DFT results

At the WC level, Fe2PBr (space group R-3m) (at 9 GPa) shows a magnetic moment of 0.48 Bohr magnetons per atom.
At the PBE level, PbAl4 (space group R-3m) shows a mean atomic volume of 20.6 A^3/atom.
According to r2SCAN, Mn2OSe (space group R-3m) (remark: doubtful: it includes the strain energy of another functional's geometry) has an E_f of -1.06 eV atom⁻¹.
At the PBEsol level, ζ′-Au5Sn shows a calculated density of 17.09 g/cm^3, an average nearest-neighbor distance of 2.894 Å, an a-axis length of 5.067 Å, a c-axis lattice parameter of 14.46 Å and a mean distance d_avg of the 12 nearest atoms from the Sn site of 2.939 Å. Experimentally, it has a density of 16300 kg/m³, or 16.3 g/cm³ (ζ') and a = 5.092, c = 14.333 Å (diffraction).
At the PBEsol level, SiO2 (space group P4_12_12) (at 4 GPa) shows a lowest q = 0 optical phonon frequency ν_opt (minus sign if imaginary) of 79.86 cm-1 and an average high-frequency dielectric constant of 2.562. In experiments on SiO2 (P43212) at ambient pressure, the electronic permittivity is 2.202 (along c).
According to r2SCAN+D3(BJ), antifluorite Ca2Si has a mean atomic volume of 30.1 A^3/atom.
According to LDA, SnSiC2 (space group P3m1) has a lowest q = 0 optical phonon frequency ν_opt (minus sign if imaginary) of 180.9 cm-1.
According to PBEsol, TlAlF4 (space group I4/mcm) has a computed smallest direct gap of 4.117 eV.